M06-SX run on B2NP in I-42d, #122, uniaxially strained by +2% along [100] finished: theoretical lowest direct bandgap = 3.188 eV
HISS run on Sc2H2ClBr3 in P3m1, #156 finished: theoretical lowest direct bandgap = 4.306 eV
HSE06 run on PdCs2O2 in Cmc2_1, #36 finished: theoretical lowest direct bandgap = 2.444 eV, directional harmonic mean hole mass ⟨1/mh*⟩⁻¹ = 2.030 m_0
r²SCAN run on Ga2In2BN5 in I-4m2, #119 finished: theoretical lowest direct bandgap = 1.063 eV
GGA-PBEsol run on ScInAl2N4 in P-4m2 finished: theoretical lowest direct bandgap = 2.034 eV
r2SCANh run on 3R-AlAgO2, under +4.5% shear between [0001] and [11-20] finished: theoretical lowest direct bandgap = 4.088 eV
HISS+SOC run on chalcopyrite CuBSe2 finished: theoretical lowest direct bandgap = 2.710 eV
HSE06 run on AgRbF2 in R-3m, #166 finished: theoretical lowest direct bandgap = 5.335 eV
HSE06 run on Ga2CaO4 in Fd-3m, #227 finished: theoretical lowest direct bandgap = 4.588 eV
r²SCAN run on orthorhombic perovskite GaLaO3 finished: theoretical lowest direct bandgap = 4.510 eV [experimental value: band gap = 4.4 eV]
HSE06 run on BaSi2 in P4_332, #212, -2.4% equibiaxial strain in (001) finished: theoretical lowest direct bandgap = 0.333 eV, strain energy per atom = 9.917 meV/atom, average in-plane normal stress (+ tensile, − compressive) = -2.644 GPa [experimental value: BaSi2 (Pnma): smallest direct gap = 1.39 eV (film, 500 nm, 295 K, direct absorption edge from photocurrent spectrum)]
HSE06 run on In3P2As in Pmn2_1, #31 finished: theoretical lowest direct bandgap = 0.927 eV
GGA-PBEsol run on ScInGe2O7 in C2, #5 finished: theoretical lowest direct bandgap = 2.925 eV
HSE06 run on BiSb3O8 in C2, #5 finished: theoretical lowest direct bandgap = 3.890 eV
DD-RSH-CAM run on RbBiS2 in R3m finished: theoretical lowest direct bandgap = 2.571 eV
HSE06 run on Ag5YBa2S6 in C2/m, #12, -0.5% equibiaxial strain in (010) finished: theoretical lowest direct bandgap = 2.291 eV
HSE06 run on Zn2HgCdS4 in Cm, #8, uniaxially strained by -1.5% along [010] finished: theoretical lowest direct bandgap = 1.987 eV
HSE06 run on Ge3Si in P-4m2, #115 finished: theoretical lowest direct bandgap = 1.226 eV
r²SCAN run on Zn2CdMgO4 in Amm2, #38 finished: theoretical lowest direct bandgap = 1.167 eV
r2SCAN0 run on PbSr3S4 in Pmmm, #47, using the Sr3PbSe4 cell parameters finished: theoretical lowest direct bandgap = 3.974 eV
GGA-PBEsol run on Zr2N2S in I4/mmm, #139 finished: theoretical lowest direct bandgap = 1.030 eV
HSE06 run on PbSn3Cs4Sb4 in P3m1, #156, biaxially strained by -2.4% in the (10-10) plane, cell otherwise fixed finished: theoretical lowest direct bandgap = 0.581 eV, strain energy per atom = 8.056 meV/atom, average in-plane normal stress (+ tensile, − compressive) = -1.362 GPa
GGA-PBEsol run on SnGeSi6 in Pmm2, #25, at p = 2 GPa (remark: doubtful: the gap is so narrow that the bands may be crossed or inverted) finished: theoretical lowest direct bandgap = 0.217 eV
PBEsol0 run on InN in F-43m, #216, uniaxially strained by +2.4% along [111] finished: theoretical lowest direct bandgap = 0.924 eV [experimental value: unstrained InN (zincblende, F-43m): band gap = 0.61 eV (direct)]